Q: What does r²SCAN+SOC give for monoclinic intermetallic ZrScV₁₀ (C2/m)?
A: The N(E) within ~0.4 eV of EF is 1.497 states/eV per atom.

Q: What does LDA give for tetragonal intermetallic IrNiCuAl₃ (P4mm)?
A: The N(E) within ~0.4 eV of EF is 0.271 states/eV per atom.

Q: What does HSE06+D3(BJ) give for Hf4Si2AsPTe4 (I-42m)?
A: The N(E) within ~0.4 eV of EF is 0.197 states/eV per atom, the G_VRH is 55.53 GPa, the Hill-averaged Young's modulus is 132.7 GPa, the highest Γ-point phonon frequency of the simulation cell is 384.6 cm-1, the ΔE_mix vs. P4̄m2 Hf₂SiAsTe₂ and P4̄m2 Hf₂SiPTe₂ is 1.501 meV/atom and the νH is 0.195.

Task: estimate the PBEsol+SOC result for orthorhombic intermetallic PdAu₂Ga (Fmmm).
Answer: N(E) within ~0.4 eV of EF 0.329 states/eV per atom

Task: estimate the rMS-RPBEl result for monoclinic GaAl₃N₃As (Pm).
Answer: N(E) within ~0.4 eV of EF 0.060 states/eV per atom

Task: estimate the HSE result for orthorhombic intermetallic CoPt (Pmma) (remark: not the ground state).
Answer: N(E) within ~0.4 eV of EF 0.338 states/eV per atom and max. atomic spin moment ms 2.461 Bohr magnetons
When CoPt (CuAuI type, P4/mmm) is measured, the ordered moment is 1.6 μB (for Co, ordered).

Q: What does MS-PBEl give for cubic perovskite lanthanum iron oxide?
A: The N(E) within ~0.4 eV of EF is 0.426 states/eV per atom, the spin polarisation of the electronic states near the Fermi level is -53.19 % and the max. atomic spin moment ms is 3.213 Bohr magnetons.
In experiments on LaFeO3 (orthorhombic perovskite, Pnma), the ordered moment is 4.6 μB (for Fe).

Q: What does r²SCAN give for HfIn2 (P4/mmm)?
A: The N(E) within ~0.4 eV of EF is 0.627 states/eV per atom.

Q: What does HISS give for Hg4RhNi (I4/mmm)?
A: The N(E) within ~0.4 eV of EF is 0.299 states/eV per atom.

Task: estimate the r²SCAN result for orthorhombic BaRh₂GeAs (Fmm2).
Answer: N(E) within ~0.4 eV of EF 0.469 states/eV per atom and highest Γ-point phonon frequency of the simulation cell 262.9 cm-1

Task: estimate the AM05 result for tetragonal ordered MgHf₀.₅Zr₁.₅In₃ (I4mm).
Answer: N(E) within ~0.4 eV of EF 0.581 states/eV per atom

Task: estimate the TPSS result for orthorhombic Ga₂NAs (Pmc2₁).
Answer: N(E) within ~0.4 eV of EF 0.055 states/eV per atom

Q: What does GGA-PBEsol give for tetragonal BaSrPdO₂Se (I4/mmm)?
A: The N(E) within ~0.4 eV of EF is 0.658 states/eV per atom, the G_VRH is 31.96 GPa, the Hill-averaged Young's modulus is 83.55 GPa, the elastic stiffness constant C11 is 151.2 GPa, the elastic stiffness constant C12 is 71.09 GPa and the elastic stiffness constant C13 is 41.88 GPa.

Task: estimate the OFR2 result for tetragonal intermetallic Sc₃Ru₂Ga (P4/mmm).
Answer: N(E) within ~0.4 eV of EF 0.473 states/eV per atom

Task: estimate the AM05 result for orthorhombic intermetallic BaMg (Pmma).
Answer: N(E) within ~0.4 eV of EF 0.994 states/eV per atom

Task: estimate the r²SCAN result for Sr2Rh3Zn (R-3m).
Answer: N(E) within ~0.4 eV of EF 0.812 states/eV per atom

Task: estimate the r²SCAN result for tetragonal SbSO (I4/mmm).
Answer: N(E) within ~0.4 eV of EF 0.088 states/eV per atom and highest Γ-point phonon frequency of the simulation cell 522.9 cm-1

Task: estimate the vdW-DF-cx result for HfTiAuCu (P4mm).
Answer: N(E) within ~0.4 eV of EF 0.564 states/eV per atom

Task: estimate the optB88-vdW result for orthorhombic LaCoNiAs₂ (lanthanum cobalt nickel arsenide) (F222).
Answer: N(E) within ~0.4 eV of EF 0.845 states/eV per atom, spin polarisation of the electronic states near the Fermi level -21.94 % and max. atomic spin moment ms 0.468 Bohr magnetons

Task: estimate the SOGGA11 result for FeCoGa2 (C2/m).
Answer: N(E) within ~0.4 eV of EF 0.988 states/eV per atom, spin polarisation of the electronic states near the Fermi level -21.36 % and max. atomic spin moment ms 0.489 Bohr magnetons

Q: What does LDA give for A15 Mo₃Ga?
A: The N(E) within ~0.4 eV of EF is 0.419 states/eV per atom.

Task: estimate the GGA-PBEsol result for orthorhombic BaMn₂PbGe (barium manganese lead germanide) (Cmcm) (remark: not the ground state).
Answer: N(E) within ~0.4 eV of EF 0.803 states/eV per atom, spin polarisation of the electronic states near the Fermi level -14.77 %, G_VRH 25.66 GPa, Hill-averaged Young's modulus 64.53 GPa, highest Γ-point phonon frequency of the simulation cell 251.4 cm-1 and max. atomic spin moment ms 3.321 Bohr magnetons

Task: estimate the vdW-DF2 result for Ti3WO8 (Immm).
Answer: N(E) within ~0.4 eV of EF 0.548 states/eV per atom, spin polarisation of the electronic states near the Fermi level 17.71 % and max. atomic spin moment ms 0.410 Bohr magnetons

Q: What does r²SCAN give for monoclinic CaLaAlGaSi₂ (C2/m)?
A: The N(E) within ~0.4 eV of EF is 0.398 states/eV per atom, the highest Γ-point phonon frequency of the simulation cell is 455.2 cm-1 and the ΔE_mix vs. P3̄m1 CaLaAl₂Si₂ and P3̄m1 CaLaGa₂Si₂ is 1.256 meV/atom.

Task: estimate the r²SCAN+D4 result for orthorhombic intermetallic LuAgCuZn₃ (Amm2).
Answer: N(E) within ~0.4 eV of EF 0.387 states/eV per atom

Task: estimate the vdW-DF2 result for orthorhombic ordered Y₂Hf₀.₅Zr₀.₅P₃ (Cmmm).
Answer: N(E) within ~0.4 eV of EF 0.305 states/eV per atom and ΔE_mix vs. I4/mmm Y₂ZrP₃ and I4/mmm Y₂HfP₃ -0.307 meV/atom

Q: What does LDA give for hexagonal Zr₃AlC₂ (zirconium aluminum carbide) (P6₃/mmc) (lattice fixed to that of Ti₃AlC₂)?
A: The N(E) within ~0.4 eV of EF is 0.461 states/eV per atom.

Q: What does HSE give for CrB-type ScSi (Cmcm)?
A: The N(E) within ~0.4 eV of EF is 0.394 states/eV per atom.

Q: What does GGA-PBEsol give for trigonal intermetallic Ti₂NbIr₉ (P3̄m1)?
A: The N(E) within ~0.4 eV of EF is 0.582 states/eV per atom, the G_VRH is 200.5 GPa, the Hill-averaged Young's modulus is 501.7 GPa, the highest Γ-point phonon frequency of the simulation cell is 261.6 cm-1, the ΔE_mix vs. Pm3̄m TiIr₃ and Pm3̄m NbIr₃ is -8.715 meV/atom and the νH is 0.251.

Q: What does r²SCAN give for Zr3Hf2NbN6 (P3m1)?
A: The N(E) within ~0.4 eV of EF is 0.331 states/eV per atom.

Q: What does BEEF-vdW give for ZnCd3Zr4Bi4 (I4mm)?
A: The N(E) within ~0.4 eV of EF is 0.535 states/eV per atom.

Q: What does optB88-vdW give for orthorhombic intermetallic SrIn₅Pd₂ (Immm)?
A: The N(E) within ~0.4 eV of EF is 0.367 states/eV per atom.